First-principles data

LAK predicts that Mn1 Se1 in R-3m, no. 166 has a maximum site-projected spin moment of 4.368 μB.
As measured, Al1 Sb1 (F-43m) at ambient pressure has a highest zone-centre phonon of 319 cm⁻¹ (infrared reststrahlen reflectivity). revTPSS gives Al1 Sb1 in F-43m, no. 216 (at a pressure of 1.5 GPa) (remark: without LO-TO splitting) a highest Γ-point phonon frequency of 320 1/cm.
SevenNet-l3i5 (machine-learned potential) predicts that Sc3GaAl4O12 in R3 has a V/N of 10 Å³/atom.
MACE-MPA-0 (machine-learned potential) predicts that HfZr2N3 in P-3m1 has an elastic stiffness constant C44 of 152.1 GPa, a Poisson's ratio (Hill) of 0.286, a polycrystalline longitudinal elastic wave velocity vl of 6.822 km/s, a transverse sound velocity vt of the polycrystalline aggregate of 3.737 km/s and an elastic Debye temperature θD of 541.1 K.
SCAN predicts that O6 Sb1 Sr2 V1 in P4/mmm, no. 123 has a magnetization M of 0.2 μB per atom.
PBE predicts that Ge6 Ti1 V1 W1 in P2, no. 3 has an a of 4.881 Å, a lattice parameter b of 6.700 Å, a c lattice constant of 4.892 Å, a ρ of 8.596 g/cc, an average distance from each atom to its closest neighbor of 2.628 Å and a β (conventional cell) of 119.8 °.
HSE06@PBE predicts that Ca2SiO4 in P63mc has a calculated band-gap energy of 4.9 eV.
Experimentally, unstrained P2 Zn3 (P42/nmc) has a volume of 18.59 Å³/atom (diffraction). PET-MAD-S 1.6+D3(BJ) (machine-learned potential) predicts that P2 Zn3 in Ia-3, no. 206 (+2% isotropic strain within the (001) plane) has a V/N of 18 Å³/atom.
PBE+U gives tetragonal PbTiO3 (+2% isotropic strain within the (001) plane) a calculated band-gap energy of 2.1 eV.
PBE gives Ba3 Hf1 O9 Ti2 in Pmm2, no. 25 a calculated band-gap energy of 2.1 eV.
LDA gives cubic ZrO2 a hole conductivity effective mass (directional harmonic mean) of 0.705 mₑ.
PBE+D3(BJ) gives W3MoSe6Te2 in Pmm2 an a of 3.332 Å, a lattice parameter b of 13.08 Å, a c lattice constant of 5.757 Å, a ρ of 9.111 g/cc, an average distance from each atom to its closest neighbor of 2.562 Å and a min. W–1NN distance of 2.521 Å.
LDA gives Ba2 O6 Sn1 Ti1 in P4/mmm, no. 123 (-0.5% isotropic strain within the (001) plane) a hole conductivity effective mass (directional harmonic mean) of 1.281 mₑ.
SevenNet-0 (machine-learned potential) gives Si4 Ti1 W2 Zr1 in Pmm2, no. 25 (-0.5% isotropic strain within the (100) plane) an energy difference ΔE with respect to the unstrained lattice of 0.455 meV per atom and a mean in-plane stress (negative in compression) of -0.903 GPa.
PBE gives Ni1 Pd1 Pt2 Si4 in Pm, no. 6 (+2% isotropic strain within the (001) plane) a calculated band-gap energy of 0.0 eV.
PBE+D3(BJ) predicts that InB3N3Sb in Pmm2 (at 8 GPa) has a V/N of 14 Å³/atom.
PET-OMat-S (machine-learned potential) gives P4 Ta3 V1 in Pmm2, no. 25 an incompressibility of 190 GPa.
PBE gives Ge5 Lu2 Ni1 Rh2 in Ibam, no. 72 a V/N of 17 Å³/atom.
r2SCAN predicts that In1 N4 Sc2 Y1 in I4/mmm, no. 139 (remark: doubtful) has a hole conductivity effective mass (directional harmonic mean) of 0.538 mₑ.
Measurements on Al1 Ta1 (phase not stated) find a formation enthalpy of -0.416 eV/atom (298 K). PET-MAD-S 1.6 (machine-learned potential) predicts that Al1 Ta1 in R-3m, no. 166 has an enthalpy of formation of -0.1 eV atom⁻¹.
PBE predicts that Co1 Cu4 In1 in Cmc21, no. 36 has a maximum site-projected spin moment of 1.470 μB.
PBE+D3(BJ) gives F4 Ge1 in I4/mmm, no. 139 (at a pressure of 2 GPa) an effective mass of electrons of 0.68 mₑ.
r2SCAN+rVV10 predicts that Mo2 Re2 S1 Se7 in P3m1, no. 156 (at a pressure of 4 GPa) has a DOS near EF (about ±0.4 eV) of 0.532 states/eV per atom.
MACE-MPA-0 (machine-learned potential) gives MgHgZn2O4 in Ima2 an incompressibility of 96 GPa.